Q: What does PBE give for Nb3W (Fm-3m)?
A: The bulk modulus is 200 GPa.

Q: What does PBEsol give for LuAu2 (I4/mmm)?
A: The bulk modulus is 127 GPa.

Q: What does PET-OMAD-S (machine-learned potential) give for CoAl (R-3m)?
A: The bulk modulus is 180 GPa.
Measurements on CoAl (Pm-3m) find a bulk modulus of 162 GPa.

Task: estimate the PBEsol result for InGaBN3 (Imm2).
Answer: bulk modulus 206 GPa

Q: What does PBEsol give for ordered Mg$_{0.25}$Zn$_{0.75}$Te (P$\bar{4}$3m)?
A: The bulk modulus is 47 GPa.

Q: What does MACE-MPA-0 (machine-learned potential) give for TaTiW$_{2}$ (P4/mmm)?
A: The bulk modulus is 204 GPa.

Q: What does PET-OMAD-S (machine-learned potential) give for CaSe (P63/mmc)?
A: The bulk modulus is 39 GPa.
In the lab, CaSe (Fm-3m) shows a bulk modulus of 52 GPa (298 K, isothermal).

Task: estimate the PET-MAD-S 1.6 (machine-learned potential) result for ordered Sc$_{0.25}$Ga$_{0.25}$Al$_{0.5}$N (P4mm).
Answer: bulk modulus 231 GPa